Calculated properties

crystal & symmetry & case & theory & remark & result & experiment \\
\hline
MoTaS2Te2 & - & sheet & PBE & - & near-Fermi-level density of states (DOS, window half-width ≈ 0.2 eV) 0.605 states/eV per atom & - \\
Sn2SeTe3 & P3m1 & - & LAK & - & near-Fermi-level density of states (DOS, window half-width ≈ 0.2 eV) 0.477 states/eV per atom & - \\
iron tantalum selenide FeTaSe$_{4}$ & - & two-dimensional crystal, uniaxial strain ε$_{xx}$ = +1.2%, x ∥ shortest lattice vector & r2SCAN & - & near-Fermi-level density of states (DOS, window half-width ≈ 0.2 eV) 0.244 states/eV per atom; E(ε) − E(0) 1.407 meV atom⁻¹; in-plane uniaxial stress (+ tensile, − compressive) 1.133 N/m & - \\
monoclinic rhodium silicide RhSi & P2$_{1}$/c, monoclinic & uniaxial strain ∥ [001]: -3.6%, transverse dimensions constant & PBE & doubtful: the average over energy may be far from the value at the Fermi level itself, and can even change the other way & near-Fermi-level density of states (DOS, window half-width ≈ 0.2 eV) 0.079 states/eV per atom & - \\
tetragonal ordered TiTa$_{0.5}$Nb$_{0.5}$Ru$_{2}$ & P4/mmm, tetragonal & -1% uniaxial strain parallel to [110] & PBE & doubtful & near-Fermi-level density of states (DOS, window half-width ≈ 0.2 eV) 0.876 states/eV per atom & - \\
cubic Rb3Bi & Fm-3m & on the lattice of Cs3Bi & revPBE+D3(BJ) & doubtful & near-Fermi-level density of states (DOS, window half-width ≈ 0.2 eV) 0.052 states/eV per atom & - \\
ZrSeTe & - & sheet, on the lattice of MoSeTe & LDA & - & near-Fermi-level density of states (DOS, window half-width ≈ 0.2 eV) 0.486 states/eV per atom & - \\
cubic perovskite SrRuO$_{3}$ & - & - & r2SCAN & doubtful & near-Fermi-level density of states (DOS, window half-width ≈ 0.2 eV) 0.236 states/eV per atom; highest spin moment of any atom 1.153 μ_B; relative energy vs. the I4/mcm polymorph 21.93 meV atom⁻¹ & SrRuO3 (Pnma): ordered moment = 1.4 μB (for Ru, neutron powder diffraction) \\